{"formula": "RbAuCl4", "sg": "P21/c", "xc": "PBEsol", "effective mass of electrons [m0]": 1.04}
{"formula": "Zn₄AuAgPt₆", "sg": "#139", "xc": "PET-OMat-S (machine-learned potential)", "E_form [eV atom⁻¹]": -0.39}
{"formula": "ZnHfO3", "sg": "R3c", "xc": "PBEsol", "remark": "without LO-TO splitting", "top zone-centre optical mode [1/cm]": 757}
{"formula": "MoBi₂O₆", "sg": "#41", "xc": "r2SCAN", "ρ [g/cm^3]": 8.001, "average distance from each atom to its closest neighbor [Å]": 1.974, "unit-cell parameter a [Å]": 5.565, "b [Å]": 16.32, "c-axis lattice parameter [Å]": 5.574, "average of the 6 shortest interatomic distances from the Mo site [Å]": 1.964, "experimental value": "MoBi2O6 (γ, koechlinite, Pca21): density 8.26 g/cm³ (pycnometry)"}
{"formula": "GaIn₂PAs₂", "sg": "#119", "xc": "PBEsol", "remark": "without LO-TO splitting", "top zone-centre optical mode [1/cm]": 312}
{"formula": "CoFeY₂Ge₄", "sg": "#5", "case": "C2 ordering", "xc": "HSE06", "calculated band gap Eg [eV]": 0.00}
{"formula": "CuGeF₄", "sg": "#15", "case": "under an applied pressure of 3 GPa", "xc": "HISS", "calculated band gap Eg [eV]": 4.08}
{"formula": "CdNiLa₂O₆", "sg": "#148", "xc": "PBEsol", "E_form [eV atom⁻¹]": -2.24}
{"formula": "ZnFeMnMo", "sg": "#216", "xc": "r2SCAN", "remark": "doubtful", "cell volume per atom [Å3/atom]": 13.8}
{"formula": "NiMo₃W₂", "sg": "#47", "xc": "PET-OMat-S (machine-learned potential)", "lowest Γ-point phonon frequency excluding acoustic modes (imaginary reported as negative) [1/cm]": -85.01}
{"formula": "RuKO₃", "sg": "#148", "xc": "r2SCAN+rVV10", "remark": "doubtful: the average over energy may be far from the value at the Fermi level itself, and can even change the other way", "average DOS within approximately ±0.2 eV of the Fermi level [states/eV per atom]": 0.479}
{"formula": "Hf4Ni3Zn", "sg": "P4/mmm", "xc": "SevenNet-l3i5 (machine-learned potential)", "bulk modulus B0 [GPa]": 141}
{"formula": "CsScTe2", "sg": "P63/mmc", "xc": "LDA", "effective mass of electrons [m0]": 0.49}
{"formula": "Ge2H8NO2P", "sg": "P21/c", "xc": "rVV10", "remark": "doubtful: it relaxed to a cell whose proportions differ from the given one's by over 8%", "effective mass of electrons [m0]": 1.01}
{"formula": "Ga₃In₅As₈", "sg": "#12", "xc": "PBEsol", "cell volume per atom [Å3/atom]": 21.1}
{"formula": "Pt₂Si₃", "sg": "#194", "xc": "LDA", "cell volume per atom [Å3/atom]": 15.7}
{"formula": "Mn₆CN₂", "sg": "#162", "case": "under an applied pressure of 15 GPa", "xc": "SOGGA", "magnetic moment [μB per atom]": 1.01}
{"formula": "GeH3F", "sg": "P21/c", "xc": "r2SCAN+D3(BJ)", "remark": "doubtful", "harmonic average of the effective mass of holes over crystal directions [m0]": 2.334}
{"formula": "NpB₂Ge", "sg": "#166", "xc": "LDA", "average DOS within approximately ±0.4 eV of the Fermi level [states/eV per atom]": 1.647, "near-EF spin polarization [%]": 69.31, "largest local magnetic moment (spin contribution) [μ_B]": 3.191}
{"formula": "NbSn₂LaO₆", "sg": "#148", "xc": "PBEsol", "harmonic average of the effective mass of holes over crystal directions [m0]": 0.649}
{"formula": "SiO₂", "sg": "#230", "case": "-1.5% biaxial strain parallel to (111)", "xc": "PET-OMAD-S (machine-learned potential)", "cell volume per atom [Å3/atom]": 17.1, "experimental value": "unstrained SiO2 (P3221): volume 12.56 Å³/atom (diffraction)"}
{"formula": "SnY₂Te₄", "sg": "#8", "case": "under an applied pressure of 1.5 GPa", "xc": "revM06", "calculated band gap Eg [eV]": 2.26}
{"formula": "AuPtCa₂", "sg": "#38", "xc": "HSE06", "lowest Γ-point phonon frequency excluding acoustic modes (imaginary reported as negative) [1/cm]": 65.55}
{"formula": "α-CF4", "sg": "C2/c", "case": "at 1.5 GPa", "xc": "HSE06+D3", "remark": "doubtful: two programs disagree under rVV10", "unit-cell parameter a [Å]": 8.219, "b [Å]": 4.092, "c-axis lattice parameter [Å]": 7.954, "(V − V0)/V0 [%]": -12.73, "experimental value": "CF4 (C2/c): a = 8.435, b = 4.32, c = 8.48 Å (diffraction, on the paper's own axes)"}